| compound | space group | case | method | remark | result | measured |
|---|---|---|---|---|---|---|
| Sn<sub>2</sub>Ge<sub>3</sub>Si<sub>7</sub> | #156 | neutral Ge monovacancy (site 1 of 3), 36-atom cell, chemical potentials of the pure elements | MACE-MPA-0 (machine-learned potential) | doubtful | defect formation energy 2.58 eV | - |
| ThPt3 | P63/mmc | - | r²SCAN | - | density of states within about 0.4 eV of the Fermi level 0.261 states/eV per atom | - |
| GaAlS3 | C2/m | (001) surface, 13.5 Å film | HSE06@PBE | - | electron affinity 4.56 eV | - |
| HfSSe | #156 | neutral S monovacancy (site 1 of 4), 36-atom cell, chemical potentials of the pure elements | PBE+D3(BJ) | - | defect formation energy 4.11 eV | - |
| Rh<sub>2</sub>O<sub>3</sub> (rhodium(III) oxide) | #167 | (0001)-oriented surface, 9.3 Å thick | HSE06@PBE | - | electron affinity 4.37 eV | - |
| PtPdGe | #6 | - | PET-OMat-S (machine-learned potential) | - | bulk modulus 165 GPa | - |
| MoWNb(010) slab | #42 | 6.8 Å thick | GGA-PBE | - | surface energy 2.87 J/m2 | - |
| Ga<sub>5</sub>InAs<sub>2</sub>Sb<sub>4</sub> | #156 | - | r²SCAN | - | calculated gap between filled and empty levels 0.000 eV | - |
| NaMgVO4 | Cmcm | neutral V-on-Mg antisite, 28-atom cell | GGA-PBEsol | doubtful | largest spin moment on one atom 1.459 μB | - |
| β-MoSi2 | P6222 | (0001) surface, 11.0 Å film | GGA-PBE | - | work function 4.18 eV | MoSi2 (I4/mmm): work function = 4.73 eV |
| NiBaS<sub>2</sub>(100) slab | #129 | 4.3 Å thick | rSCAN | - | work function 4.08 eV | - |
| α-cristobalite SiO2 | P41212 | (001) surface, 8.9 Å film | MACE-MPA-0 (machine-learned potential) | - | surface energy 1.90 J/m2 | SiO2 (amorphous): mean surface energy = 0.259 J/m² (296 K, heat of solution) |
| orthorhombic magnesium silicon nitride(010) slab | #33 | 16.2 Å thick | HSE06@PBE | - | calculated band gap 4.29 eV | bulk MgSiN2 (wurtzite-type superstructure, orthorhombic, Pna21): band gap = 5.6 eV (powder, X-ray absorption and emission spectroscopy) |
| AlB2-type yttrium diboride | - | neutral O in an interstitial position, calculated in a cell of 24 atoms | r²SCAN | - | density of states within about 0.4 eV of the Fermi level 0.257 states/eV per atom | - |
| bcc gold(110) slab | - | 4.6 Å thick | PBE+rVV10L | - | density of states within about 0.2 eV of the Fermi level 0.330 states/eV per atom | - |
| SnSSe | Cm | sheet, 1 layer | optB88-vdW | doubtful | ionization energy 6.29 eV | - |